Q: What does DFT-PBEsol give for chalcostibite copper antimony disulphide [Pnma] (under uniaxial strain of -1.5% in the [100] direction)?
A: The minimum optical phonon frequency ω<sub>min</sub> at the Γ point (imaginary modes negative) is 29.37 cm-1, the direction-averaged lattice contribution to the thermal conductivity at room temperature is 3.172 W m⁻¹ K⁻¹ and the direction-averaged lattice contribution to the thermal conductivity at room temperature with every element isotopically pure is 3.183 W m⁻¹ K⁻¹.
As measured, unstrained CuSbS2 (Pnma) has a thermal conductivity of 1.5 W/(m K) (300 K).

Task: estimate the DFT-r2SCAN result for ZnHg<sub>2</sub>Se<sub>3</sub> [P3m1] (under an applied pressure of 2 GPa).
Answer: minimum optical phonon frequency ω<sub>min</sub> at the Γ point (imaginary modes negative) 14.89 cm-1

Q: What does PET-MAD-S 1.6 (machine-learned potential) give for Ga<sub>5</sub>NAs<sub>4</sub> [I-4m2]?
A: The minimum optical phonon frequency ω<sub>min</sub> at the Γ point (imaginary modes negative) is 65.44 cm-1.

Q: What does DFT-PBEsol give for pseudobrookite TiSc<sub>2</sub>O<sub>5</sub>?
A: The minimum optical phonon frequency ω<sub>min</sub> at the Γ point (imaginary modes negative) is 101.2 cm-1, the mean electronic dielectric constant ε<sub>∞</sub> is 4.832, the direction-averaged lattice contribution to the thermal conductivity at room temperature is 8.378 W m⁻¹ K⁻¹, the direction-averaged lattice contribution to the thermal conductivity at room temperature with every element isotopically pure is 8.389 W m⁻¹ K⁻¹ and the static refractive index n(0) averaged over directions is 2.198.

Task: estimate the PET-OMat-S (machine-learned potential) result for Co2NiRu5 [I4/mmm].
Answer: minimum optical phonon frequency ω<sub>min</sub> at the Γ point (imaginary modes negative) 120.4 cm-1

Task: estimate the DFT-HSE06 result for ZnO (zinc monoxide) ([1-100], [11-20] shear strain component = +1.5%).
Answer: minimum optical phonon frequency ω<sub>min</sub> at the Γ point (imaginary modes negative) 98.25 cm-1

Task: estimate the DFT-r2SCAN result for Sr2AlNbO6 [Fm-3m] (+1% biaxial strain in the (110) plane, other dimensions held).
Answer: minimum optical phonon frequency ω<sub>min</sub> at the Γ point (imaginary modes negative) 44.13 cm-1, mean electronic dielectric constant ε<sub>∞</sub> 4.236 and static refractive index n(0) averaged over directions 2.058

Task: estimate the DFT-PBEsol result for V<sub>2</sub>Ti<sub>2</sub>N<sub>3</sub> [C2/m].
Answer: minimum optical phonon frequency ω<sub>min</sub> at the Γ point (imaginary modes negative) 213.2 cm-1, total EPC strength λ 0.438 and mean free path of electrons at room temperature 4.050 nm

Q: What does DFT-r2SCAN give for Zn<sub>3</sub>Se<sub>2</sub>Te [P3m1]?
A: The minimum optical phonon frequency ω<sub>min</sub> at the Γ point (imaginary modes negative) is 43.52 cm-1, the direction-averaged lattice contribution to the thermal conductivity at room temperature is 11.91 W m⁻¹ K⁻¹, the lattice thermal conductivity perpendicular to the c axis at room temperature is 12.33 W m⁻¹ K⁻¹, the c-axis lattice thermal conductivity at room temperature is 11.07 W m⁻¹ K⁻¹ and the direction-averaged lattice contribution to the thermal conductivity at room temperature with every element isotopically pure is 12.49 W m⁻¹ K⁻¹.

Task: estimate the DFT-PBEsol result for Pb<sub>5</sub>SSe<sub>3</sub>Te [I4mm] (under uniaxial strain of -0.75% in the [001] direction).
Answer: minimum optical phonon frequency ω<sub>min</sub> at the Γ point (imaginary modes negative) -39.41 cm-1

Task: estimate the r2SCAN+D3(BJ) result for Ti<sub>2</sub>HfS<sub>6</sub> [P-31m] (in the unit cell of HfNb<sub>2</sub>S<sub>6</sub>).
Answer: minimum optical phonon frequency ω<sub>min</sub> at the Γ point (imaginary modes negative) 72.48 cm-1

Q: What does DFT-r2SCAN give for Au<sub>3</sub>ScLuLa [I4/mmm]?
A: The minimum optical phonon frequency ω<sub>min</sub> at the Γ point (imaginary modes negative) is 10.76 cm-1.

Q: What does DFT-r2SCAN give for Hf<sub>2</sub>Si (dihafnium silicide) [I4/mcm] (under uniaxial strain of -2% in the [110] direction)?
A: The minimum optical phonon frequency ω<sub>min</sub> at the Γ point (imaginary modes negative) is 107.5 cm-1.

Q: What does DFT-r2SCAN give for Zn<sub>2</sub>BeMgO<sub>4</sub> [I-42m]?
A: The minimum optical phonon frequency ω<sub>min</sub> at the Γ point (imaginary modes negative) is 170.5 cm-1.

Task: estimate the DFT-PBEsol result for CuCsC<sub>2</sub> [P4<sub>2</sub>/mmc] (under uniaxial strain of +0.75% in the [110] direction).
Answer: minimum optical phonon frequency ω<sub>min</sub> at the Γ point (imaginary modes negative) 28.18 cm-1, mean electronic dielectric constant ε<sub>∞</sub> 3.784 and static refractive index n(0) averaged over directions 1.945

Task: estimate the PET-OMat-S (machine-learned potential) result for AuGeSb [P3m1] (in the unit cell of AuGeAs) (remark: doubtful: it relaxed to a cell whose proportions differ from the given one's by over 8%).
Answer: minimum optical phonon frequency ω<sub>min</sub> at the Γ point (imaginary modes negative) 132.9 cm-1

Task: estimate the DFT-r2SCAN result for Sn<sub>4</sub>Cu<sub>2</sub>Fe [I4/mmm].
Answer: minimum optical phonon frequency ω<sub>min</sub> at the Γ point (imaginary modes negative) -67.13 cm-1

Q: What does r2SCAN+D3(BJ) give for TiSe<sub>2</sub>Br<sub>2</sub> [C2/m] (in the unit cell of ZrSe<sub>2</sub>Br<sub>2</sub>)?
A: The minimum optical phonon frequency ω<sub>min</sub> at the Γ point (imaginary modes negative) is 52.25 cm-1.

Q: What does BLYP give for zinc-blende BP [F-43m] (+2% uniaxial strain along [110], other dimensions held)?
A: The minimum optical phonon frequency ω<sub>min</sub> at the Γ point (imaginary modes negative) is 743.7 cm-1, the mean electronic dielectric constant ε<sub>∞</sub> is 8.849 and the static refractive index n(0) averaged over directions is 2.975.
Experiment gives unstrained BP (F-43m) a refractive index of 3.26 (at 514.5 nm, 298 K, Brewster angle). Experiment gives unstrained BP (zinc-blende, F-43m) an electronic permittivity of 8.2.

Q: What does SevenNet-0 (machine-learned potential) give for ZnGe2O5 [C2/c]?
A: The minimum optical phonon frequency ω<sub>min</sub> at the Γ point (imaginary modes negative) is 56.05 cm-1.

Task: estimate the DFT-PBEsol result for CmCo<sub>2</sub> [Fd-3m] (remark: not the ground state).
Answer: minimum optical phonon frequency ω<sub>min</sub> at the Γ point (imaginary modes negative) 106.2 cm-1

Q: What does DFT-PBEsol give for RuZr<sub>4</sub> [I4/m]?
A: The minimum optical phonon frequency ω<sub>min</sub> at the Γ point (imaginary modes negative) is 91.58 cm-1.

Q: What does GFN1-xTB (tight binding) give for 2H-NbS2 [P63/mmc] (+6.75% shear strain between [1-100] and [0001])?
A: The minimum optical phonon frequency ω<sub>min</sub> at the Γ point (imaginary modes negative) is 34.60 cm-1.

Task: estimate the HSEsol result for perovskite AlTi<sub>3</sub>C (+2.25% [110] uniaxial strain, lateral dimensions fixed).
Answer: minimum optical phonon frequency ω<sub>min</sub> at the Γ point (imaginary modes negative) 211.5 cm-1

Task: estimate the DFT-r2SCAN result for KAgSe [P4/nmm].
Answer: minimum optical phonon frequency ω<sub>min</sub> at the Γ point (imaginary modes negative) 41.53 cm-1

Task: estimate the MACE-MPA-0 (machine-learned potential) result for DyCa<sub>2</sub>O<sub>3</sub> [P-3m1].
Answer: minimum optical phonon frequency ω<sub>min</sub> at the Γ point (imaginary modes negative) 104.4 cm-1

Q: What does DFT-r2SCAN give for PbGeSi6 [R3m]?
A: The minimum optical phonon frequency ω<sub>min</sub> at the Γ point (imaginary modes negative) is 77.20 cm-1, the direction-averaged lattice contribution to the thermal conductivity at room temperature is 30.04 W m⁻¹ K⁻¹, the lattice thermal conductivity perpendicular to the c axis at room temperature is 29.20 W m⁻¹ K⁻¹, the c-axis lattice thermal conductivity at room temperature is 31.71 W m⁻¹ K⁻¹ and the direction-averaged lattice contribution to the thermal conductivity at room temperature with every element isotopically pure is 31.50 W m⁻¹ K⁻¹.

Q: What does PET-MAD-S 1.6 (machine-learned potential) give for Cs2InScS4 [P-3m1]?
A: The minimum optical phonon frequency ω<sub>min</sub> at the Γ point (imaginary modes negative) is 43.50 cm-1.

Q: What does DFT-HSE06 give for HfCd<sub>2</sub>O<sub>4</sub> [C2/m] (ε<sub>biax</sub> = +1.5% in the (001) plane)?
A: The minimum optical phonon frequency ω<sub>min</sub> at the Γ point (imaginary modes negative) is 67.52 cm-1.

Q: What does DFT (LDA) give for NaCaIrH6 [F-43m]?
A: The minimum optical phonon frequency ω<sub>min</sub> at the Γ point (imaginary modes negative) is 171.6 cm-1, the mean electronic dielectric constant ε<sub>∞</sub> is 4.238, the static refractive index n(0) averaged over directions is 2.059 and the optical anisotropy Δn (n<sub>e</sub> − n<sub>o</sub>) is 0.000.

Q: What does PET-OMat-S (machine-learned potential) give for Zn<sub>6</sub>S<sub>2</sub>SeTe<sub>3</sub> [P3m1]?
A: The minimum optical phonon frequency ω<sub>min</sub> at the Γ point (imaginary modes negative) is 26.38 cm-1, the direction-averaged lattice contribution to the thermal conductivity at room temperature is 5.337 W m⁻¹ K⁻¹, the lattice thermal conductivity perpendicular to the c axis at room temperature is 5.596 W m⁻¹ K⁻¹, the c-axis lattice thermal conductivity at room temperature is 4.819 W m⁻¹ K⁻¹ and the direction-averaged lattice contribution to the thermal conductivity at room temperature with every element isotopically pure is 5.477 W m⁻¹ K⁻¹.

Q: What does DFT-r2SCAN give for GaAlNP [R3m] (at 2 GPa)?
A: The minimum optical phonon frequency ω<sub>min</sub> at the Γ point (imaginary modes negative) is 119.5 cm-1.